| Compound | Symmetry | System | Theory | Remark | Result | lab value |
|---|---|---|---|---|---|---|
| trigonal AlHgCsF₆ | P312 | - | DFT (LDA) | - | calculated smallest direct gap 3.118 eV | - |
| triclinic C₂₂H₄F₈O₂ | P1̄ | - | SCAN | - | calculated smallest direct gap 2.171 eV | - |
| NiAs-type magnesium sulfide | - | - | DFT-HSE06 | - | calculated smallest direct gap 4.713 eV; energy relative to the P63mc structure 6.59 meV/atom | - |
| rhombohedral AgNCO | R3m | - | DFT-PBEsol | - | calculated smallest direct gap 1.707 eV | - |
| rhombohedral Hg₃Cd₂S₅ | R3m | +2.4% [11̄00] uniaxial strain, lateral dimensions fixed | DFT-r2SCAN | - | calculated smallest direct gap 0.239 eV | - |
| orthorhombic GaScO₃ | Pmn2₁ | - | DFT-HSE06 | - | calculated smallest direct gap 4.777 eV | - |
| 3R delafossite CuYO₂ | - | - | RS-DDH+SOC | - | calculated smallest direct gap 4.435 eV | - |
| orthorhombic SiSSe | Ima2 | - | optB88-vdW | - | calculated smallest direct gap 2.259 eV | - |
| rhombohedral lead metastannate | R3̄ | - | DFT (LDA) | - | calculated smallest direct gap 3.190 eV | PbSnO3 (Fd-3m): band gap 2.8 eV (powder, UV-vis diffuse reflectance) |
| trigonal Sn₂HfZr₂Se₁₀ | P3m1 | - | revTPSS | - | calculated smallest direct gap 1.033 eV | - |
| monoclinic SiH₂F₂ | C2/c | - | evGW0@r²SCAN | - | calculated smallest direct gap 11.29 eV | - |
| monoclinic I₂Br | C2 | uniaxial [100] strain of -0.5% | DD-r²SCANH | doubtful: differences from other cells or methods may come from unequal k-meshes, smearings or other settings | calculated smallest direct gap 2.505 eV | - |
| orthorhombic mercuric bromide | Cmc2₁ | at 4.5 GPa | optB88-vdW | - | calculated smallest direct gap 1.739 eV | HgBr2 (Cmc21) at ambient pressure: band gap 3.6 eV (diffuse reflectance) |
| C10H7Sb3 | P-1 | - | HISS | - | calculated smallest direct gap 1.124 eV | - |
| monoclinic C₂₈H₁₄O₆ | P2₁/c | - | HSE06+D3(BJ) | - | calculated smallest direct gap 1.146 eV; hole mass (harmonic mean over directions) 2.683 m_e | - |
| triclinic P₂S₇ | P1̄ | - | PBE0 | - | calculated smallest direct gap 3.622 eV | - |
| tetragonal Ca₂SrBaSe₈ | P422 | same cell size and shape as BaSrCa₂Te₈ | SCAN | - | calculated smallest direct gap 1.703 eV | - |
| cubic Y₄C₃ | I4̄3d | at 1.5 GPa | GW (G₀W₀@HSE06) | - | calculated smallest direct gap 1.026 eV | - |
| rhombohedral LuNa₃Cl₆ | R3̄ | - | DD-RSH-CAM | - | calculated smallest direct gap 8.881 eV | - |
| Sr2Ca2SiGe | Imma | - | MVS | - | calculated smallest direct gap 1.039 eV | - |
| γ-tellurium dioxide | - | uniaxial [001] strain of +2% | DFT-HSE06 | - | calculated smallest direct gap 4.633 eV; median energy of the optical transitions 8.257 eV; energy relative to the unstrained cell 0.327 meV/atom; uniaxial stress, positive in tension 0.328 GPa | unstrained TeO2 (alpha-TeO2 (paratellurite), P41212): smallest direct gap 3.79 eV (powder, diffuse reflectance spectroscopy) |
| orthorhombic B₆NP₅ | Pmm2 | - | TASK | - | calculated smallest direct gap 1.278 eV | - |
| tetragonal boron antimonide | P4₂/mnm | [110]–[001] shear strain: +2.4% | DFT-PBEsol | - | calculated smallest direct gap 0.676 eV | - |
| rhombohedral ZnCd₃S₂Te₂ | R3m | - | DFT-HSE06 | - | calculated smallest direct gap 0.963 eV; hole mass (harmonic mean over directions) 0.315 m_e | - |
| orthorhombic HgCd₃Te₄ | Fmm2 | - | GW (G₀W₀@r²SCAN) | - | calculated smallest direct gap 1.138 eV | Cd0.75Hg0.25Te (alloy, F-43m): optical gap 1.15 eV (film, electrodeposited as x = 0.72, annealed at 300 C with Hg loss, optical absorption) |
| cubic IrCuCs₂Cl₆ | Fm3̄m | - | DFT-HSE06 | - | calculated smallest direct gap 2.005 eV | - |
| cubic PbCaK₂I₆ | Fm3̄m | - | DFT-HSE06 | - | calculated smallest direct gap 3.889 eV; hole mass (harmonic mean over directions) 1.080 m_e | - |
| orthorhombic MgCd₅STe₅ | Pmm2 | - | DFT-HSE06 | - | calculated smallest direct gap 1.693 eV; median energy of the optical transitions 5.469 eV | - |
| monoclinic C₈H₆Te₂ | P2₁/c | - | HSE06+D3 | - | calculated smallest direct gap 2.852 eV | - |
| tetragonal AlGaZnS₄ | I4̄ | (001) in-plane biaxial strain of -2.4% | r²SCAN+rVV10 | - | calculated smallest direct gap 3.488 eV | - |
| alpha-lithium nitride | - | ε_biax = +2% in the (0001) plane, all other strains zero | GW (G₀W₀@PBE) | - | calculated smallest direct gap 1.942 eV | - |
| rhombohedral Al₃Sc₂BN₆ | R3 | (0001) in-plane biaxial strain of +3% | DFT-HSE06 | - | calculated smallest direct gap 4.482 eV; hole mass (harmonic mean over directions) 0.739 m_e | - |